compound  space group  expt.  method  average volume per atom [Å³/atom]
NaCl  P63/mmc  NaCl (Fm-3m): volume = 22.43 Å³/atom (diffraction)  DFT-r2SCAN  26.9